{"formula": "tetragonal GaAlRu2", "sg": "P4/mmm", "xc": "PBEsol", "theoretical band-gap energy [eV]": 0.00}
{"formula": "orthorhombic Zn5S2Se3", "sg": "Imm2", "case": "+2.4% uniaxial deformation along [010], cell otherwise fixed", "experiment": "ZnS0.4Se0.6 (alloy, F-43m): band gap 2.83 eV (film, optical transmittance)", "xc": "HSE06", "theoretical band-gap energy [eV]": 2.52}
{"formula": "monoclinic HgMgS2", "sg": "Cm", "xc": "HSE06", "theoretical band-gap energy [eV]": 2.35}
{"formula": "ZrTaV4", "sg": "F-43m", "xc": "PBEsol", "theoretical band-gap energy [eV]": 0.00}
{"formula": "orthorhombic GaLaSe2", "sg": "Pmn2_1", "xc": "LDA", "theoretical band-gap energy [eV]": 1.48}
{"formula": "rhombohedral HgCd3MgTe5", "sg": "R3m", "xc": "r2SCAN0", "theoretical band-gap energy [eV]": 1.94}
{"formula": "monoclinic Ag2Ba2S2Se", "sg": "C2/m", "xc": "DD-RSH-CAM+SOC", "theoretical band-gap energy [eV]": 2.36}
{"formula": "Li4CaBi2", "sg": "R-3m", "case": "on the lattice of Li4CaSb2", "xc": "HSE06", "theoretical band-gap energy [eV]": 0.88}
{"formula": "rhombohedral Al2Ga4InSb7", "sg": "R3m", "xc": "HSE06", "theoretical band-gap energy [eV]": 0.74}
{"formula": "orthorhombic CaSr2BaO4", "sg": "Cmmm", "case": "(001)-plane biaxial strain: -2.4%, cell clamped out of plane", "xc": "B3LYP", "theoretical band-gap energy [eV]": 4.57}
{"formula": "Ga3AlBP5", "sg": "Imm2", "case": "on the lattice of Ga3AlBAs5", "xc": "HSE06", "theoretical band-gap energy [eV]": 1.66}
{"formula": "WPt5", "sg": "P-62m", "case": "at 6 GPa", "xc": "r2SCAN", "theoretical band-gap energy [eV]": 0.00}
{"formula": "tetragonal Li4OBr2", "sg": "I4/mmm", "case": "[110] axis strained uniaxially by +2.25%", "xc": "LAK", "theoretical band-gap energy [eV]": 5.45}
{"formula": "tetragonal TaKAs2", "sg": "I-42d", "case": "(001) biaxial strain, ε = +0.8%", "xc": "optB88-vdW", "theoretical band-gap energy [eV]": 0.62}
{"formula": "monoclinic Pt3PdSe4", "sg": "C2/m", "xc": "PBEsol", "theoretical band-gap energy [eV]": 0.00}
{"formula": "fluorite CaF2", "case": "+1.12% shear, axes [001] and [110]", "experiment": "unstrained CaF2 (Fm-3m): band gap 12.1 eV", "xc": "r2SCAN", "theoretical band-gap energy [eV]": 8.03}
{"formula": "rhombohedral Sc2SiTe", "sg": "R-3m", "case": "(10-10)-plane biaxial strain: +2%, cell clamped out of plane", "xc": "HSE06", "theoretical band-gap energy [eV]": 0.00}
{"formula": "AlBSb2", "sg": "P-4m2", "xc": "HSE06", "theoretical band-gap energy [eV]": 0.72}
{"formula": "monoclinic GaIn3TeSeS2", "sg": "Cm", "xc": "HSE06+D3(BJ)", "theoretical band-gap energy [eV]": 1.31}
{"formula": "orthorhombic PtTa", "sg": "Cmcm", "experiment": "PtTa (phase not stated): band gap 0 eV (a metal, no gap)", "xc": "HSE06", "theoretical band-gap energy [eV]": 0.00}
{"formula": "Cs5HBr2F2", "sg": "C2/m", "xc": "DD-RSH-CAM+SOC", "theoretical band-gap energy [eV]": 6.11}
{"formula": "Cs2SrCaI2Br4", "sg": "I4/mmm", "xc": "LAK", "theoretical band-gap energy [eV]": 4.61}
{"formula": "cubic CS2", "sg": "Pa-3", "xc": "LDA", "theoretical band-gap energy [eV]": 2.73}
{"formula": "O3-MoLiO2", "case": "pressure: 2 GPa", "xc": "vdW-DF3-opt1", "theoretical band-gap energy [eV]": 0.00}